First-principles data

[vdW-DF-C09] LaZrBr2 [R3m], free-standing 2D crystal, layer count 3: density of states N(E) averaged over approximately E_F ± 0.2 eV = 1.134 states/eV per atom
[r2SCAN] La3Pt3InGa2 [Amm2]: E_form = -1.12 eV per atom
[PBEsol] AlInGa4As6 [Cm], (010) facet, 12.2 Å thin film: average nearest-neighbor distance ⟨d_NN⟩ = 2.451 angstrom, slab thickness d between the centres of the outermost atoms = 10.96 angstrom, minimum distance between any two atoms = 2.421 angstrom
[PBEsol] Pt2AgCu3 [Amm2], (010) facet, 7.4 Å thin film: work function = 4.89 eV
[r2SCAN+D3(BJ)] Te, (0001) surface slab, thickness ~12 Å, S replacing the outermost Te atoms (remark: doubtful): work function = 6.35 eV
[HSE06@PBE] SnP2O6 [R3], Si_{P} (site 1 of 2), dopant: Si, 12.5%: calculated largest E_g near the Fermi energy = 2.072 eV, calculated E_gap (HOMO-LUMO) = 2.072 eV, net spin magnetization integrated over the cell = 1 μ_B, highest spin magnetic moment among all atomic sites = 0.141 μ_B
[PET-OMAD-S (machine-learned potential)] WTiO4 [Cmmm], (010) surface, 10.3 Å film: surface energy = 1.00 J/m2
[PBE] Ca6AuMg [C2/m]: cell volume per atom = 34.8 Å³ per atom
[mBJ] AgMg2GaSe4 [Pmn21]: CBM effective mass = 0.25 m₀
[PBE] tetragonal SrTiO3: CBM effective mass = 0.58 m₀; vs lab value: electron mass 1.5 m_e (single crystal, quantum oscillations)
[LDA] CuTlSe2 [I-42d], (110) facet, 8.3 Å thin film: ionization potential = 5.11 eV
[LDA] TaWMo2S8 [P3m1]: density of states N(E) averaged over approximately E_F ± 0.4 eV = 0.187 states/eV per atom